We ran DFT (r2SCAN) on trigonal F6 K1 Na1 Ti1 (space group P312) (+1% (101̄0) biaxial strain) and found that its ε(0) is 5.5.

When trigonal Cd1 I6 Sr2 (space group P3̄1m) (pressure: 1.5 GPa) is calculated with MACE-MPA-0+D3(BJ) (machine-learned potential) (remark: without LO-TO splitting), the highest Γ-point phonon frequency is 142 cm⁻¹.

We ran DFT (PBEsol) on cubic Ca1 Ga1 Sc1 Zn1 (space group F4̄3m) and found that its lowest optical-branch frequency at the BZ center (negative for an imaginary mode) is 106.5 cm⁻¹, its electron-phonon coupling parameter is 0.315 and its electron mean free path (EMFP) at room temperature is 7.780 nm.

We ran DFT (PBEsol) on orthorhombic In3 Pd3 Pt3 Sc2 Zr1 (space group Imm2) (+1% (100) biaxial strain) and found that its cell volume per atom is 17.4 Å³ per atom.

When rhombohedral Na1 Pt2 Se3 (space group R3̄m) is calculated with Hartree-Fock (remark: doubtful: it relaxed to a cell whose proportions differ from the given one's by over 8%), the bulk modulus B_0 is 32 GPa.

We ran DFT (r2SCAN) on cubic Cu2 Ga1 Ti1 (space group Fm3̄m) and found that its electron-phonon coupling parameter is 0.322 and its electron mean free path (EMFP) at room temperature is 6.496 nm.

When cubic Al3 Y1 (space group Pm3̄m) (constrained to the Mg₃Y lattice) is calculated with PET-MAD-S 1.6 (machine-learned potential), the lowest optical-branch frequency at the BZ center (negative for an imaginary mode) is -36.95 cm⁻¹.

When tetragonal ordered In₀.₄Ga₀.₄Al₀.₂As (space group I4̄m2) (+1.6% (001) biaxial strain) is calculated with hybrid DFT (HSE06), the cell volume per atom is 25.4 Å³ per atom.

We ran SevenNet-l3i5 (machine-learned potential) on PtCd5 (space group Cmmm) (remark: without LO-TO splitting) and found that its highest Γ-point phonon frequency is 138 cm⁻¹.

When monoclinic Au2 Cu1 Fr1 Te2 (space group C2/m) is calculated with hybrid DFT (HSE06), the theoretical lowest direct bandgap is 1.711 eV.

We ran r²SCAN+rVV10 on orthorhombic Ge1 Ni1 Ti1 (space group Pnma) (+1.5% biaxial strain parallel to (001), zero out-of-plane strain) and found that its strain energy per atom is 7.194 meV per atom and its mean biaxial stress (tension positive) is 5.460 GPa.

When trigonal Mg1 Pb3 S6 Sn2 (space group P3m1) is calculated with DFT (PBEsol), the c44 is 48.57 GPa, the ν_VRH is 0.279, the longitudinal wave speed c_L in a polycrystal is 4.107 km s⁻¹, the transverse sound velocity v_t of the polycrystalline aggregate is 2.273 km s⁻¹ and the Debye characteristic temperature from elastic data is 262.6 K.

We ran DFT (PBEsol) on orthorhombic Ir1 Ru3 (space group Imm2) and found that its formation energy from the elements is -0.05 eV/atom.

We ran DFT (r2SCAN) on orthorhombic Cu1 Fe2 Pd4 Pt1 (space group Cmmm) (pressure: 4 GPa) and found that its cell volume per atom is 13.8 Å³ per atom.

When triclinic ordered InAl₀.₅Ga₀.₅BN₃ (space group P1) (pressure: 1.5 GPa) is calculated with DFT (PBEsol) (remark: without LO-TO splitting), the highest Γ-point phonon frequency is 1283 cm⁻¹.

We ran DFT (PBEsol) on ferroelectric lithium metatantalate (space group R3c) (+3% axial strain in the [0001] direction) and found that its cell volume per atom is 10.6 Å³ per atom. Measurements on unstrained LiTaO3 (R3c) find a volume of 10.57 Å³/atom (293 K, diffraction).

When orthorhombic Ag2 Y1 Zr1 (space group Amm2) is calculated with AM05, the electronic density of states near the Fermi level (within about 0.2 eV) is 1.272 states/eV per atom and the average v_F is 1.969 10⁵ m/s.

When hexagonal Ag1 La1 Sn1 (space group P6₃mc) is calculated with hybrid DFT (HSE06), the theoretical band-gap energy is 0.00 eV.

We ran vdW-DF-C09 on Ca2CdIBr5 (space group Cm) (+1.2% uniaxial strain along [010]) and found that its cell volume per atom is 30.2 Å³ per atom.

We ran DFT-LDA on tetragonal Ag3 Ba1 Ge1 (space group I4mm) and found that its cell volume per atom is 22.1 Å³ per atom.

We ran DFT (PBEsol) on MgCdSn2P2As2 (space group P1) (-1.5% uniaxial strain along [100]) and found that its cell volume per atom is 26.2 Å³ per atom.

When orthorhombic dicobalt nitride (space group Pnnm) (+2.4% (001) biaxial strain) is calculated with hybrid DFT (HSE06), the lowest optical-branch frequency at the BZ center (negative for an imaginary mode) is -90.57 cm⁻¹.

We ran SevenNet-l3i5 (machine-learned potential) on tetragonal Cs1 F1 Rb2 Te1 (space group P4/mmm) and found that its bulk modulus B_0 is 15 GPa.

We ran hybrid DFT (HSE06) on RhZnSn (space group F-43m) and found that its theoretical band-gap energy is 0.00 eV.

When tetragonal Ag1 Ba2 Ca1 Sr1 (space group P4/mmm) is calculated with optB86b-vdW (remark: doubtful: it includes the strain energy of another functional's geometry), the formation energy from the elements is -0.05 eV/atom.

When tetragonal ordered MgSe₀.₂Te₀.₈ (space group I4̄m2) (-1% (001) biaxial strain) is calculated with PBEsol+SOC, the cell volume per atom is 31.6 Å³ per atom.

When Mg2Hg5S7 (space group R3m) (+1.5% shear strain between [0001] and [1-100]) is calculated with DFT (PBEsol) (remark: doubtful: the gap is so narrow that the bands may be crossed or inverted), the theoretical band-gap energy is 0.06 eV.

We ran DFT (r2SCAN) on trigonal F6 Li1 Rb1 Zn1 (space group P312) (+1.5% strain along the [0001] axis, no transverse cell relaxation) and found that its strain energy per atom is 0.517 meV per atom and its uniaxial stress (tension positive) is 0.638 GPa.

We ran r²SCAN+rVV10 on trigonal Cr1 N3 Ti1 W1 (space group P3m1) and found that its cell volume per atom is 9.3 Å³ per atom.

When MnIr2 (space group Cmmm) (+3.6% uniaxial strain along [010]) is calculated with hybrid DFT (HSE06), the electronic density of states near the Fermi level (within about 0.2 eV) is 0.687 states/eV per atom, the spin polarisation of the electronic states near the Fermi level is 25.84 %, the maximum local spin moment is 4.093 μ_B, the strain energy per atom is 13.38 meV per atom and the uniaxial stress (tension positive) is 8.505 GPa.

We ran DFT (r2SCAN) on MnHfN2 (space group P3m1) (on the lattice of ZnHfN2) and found that its net magnetization is 1.24 μB/atom.

When trigonal Ba1 Ge2 La1 Si2 (space group P3̄m1) is calculated with PET-OMat-S (machine-learned potential), the G_H is 21.33 GPa, the Young's modulus (Voigt–Reuss–Hill average) is 56.29 GPa, the c11 is 76.84 GPa, the c12 is 48.65 GPa, the c13 is 35.66 GPa and the c33 is 75.12 GPa.